First-principles data

platinum bismuth phosphide (Pt$_{16}$BiP) in No. 12 by DFT (PBEsol) => mean distance between the phosphorus site and the 12 closest atoms 2.783 Å
NiPd4In in Cmmm, at 3 GPa by DFT (PBEsol) => volume 14.4 A^3/atom
Cs4TaNb3N8 in P-4 by TASK => photon energy at which the absorption coefficient reaches 10 μm⁻¹ 2.825 eV, reflectivity R(λ = 589 nm) 19.84 %, index of refraction at 589 nm 2.606, extinction coefficient at 589 nm 0.000, index of refraction at 193 nm 2.098, extinction coefficient at 193 nm 0.629
Mn-Fe-Ga compound Mn$_2$FeGa in No. 123 by DFT (PBEsol) => net spin moment 1.40 μB/atom [experiment: Mn2FeGa (tetragonal Heusler (D0_22-type), I4/mmm): saturation moment per atom = 0.1775 μB (5 K, magnetometry)]
InAlB2P4 in P3m1, -1.5% biaxial strain in the (0001) plane by DFT (PBEsol) => volume 16.3 A^3/atom
NaCl-type HgS by vdW-DF-cx => calculated bandgap energy 0.00 eV [experiment: HgS (P3121): band gap = 2.0 eV (red form)]
Nb-Ru compound Nb$_2$Ru in No. 140 by DFT-LDA => electronic DOS in a window of about ±0.2 eV centered on the Fermi energy 1.073 states/eV per atom
Mo-Mn-Co-Zn compound MoMnCoZn in No. 216 by rVV10 => electronic DOS in a window of about ±0.2 eV centered on the Fermi energy 0.398 states/eV per atom, mean carrier speed at the Fermi energy 1.984 10⁵ m/s
Co3NiAl2 in Cm, -0.8% biaxial strain in the (100) plane by MACE-MPA-0 (machine-learned potential) => energy difference ΔE with respect to the unstrained lattice 0.261 meV atom⁻¹, direction-averaged in-plane stress σ$_{ip}$ (positive for tension) -0.484 GPa
Co-Ag-Cu compound Co$_2$AgCu in No. 166, spins up-up-down-down by DFT (r2SCAN) => electronic DOS in a window of about ±0.4 eV centered on the Fermi energy 0.647 states/eV per atom, largest on-site spin moment 1.810 μB, energy referenced to the solution from a parallel initial spin alignment 204.0 meV per Co atom
manganese chromium boride (Mn$_2$CrB$_6$) in No. 191 by MS-PBEl => net spin moment 0.61 μB/atom
Sb$_2$Te$_3$ in No. 167, -2% uniaxial strain along [1-100] by r2SCANh => volume 39.9 A^3/atom [experiment: unstrained Sb2Te3 (R-3m): volume = 31.24 Å³/atom (diffraction)]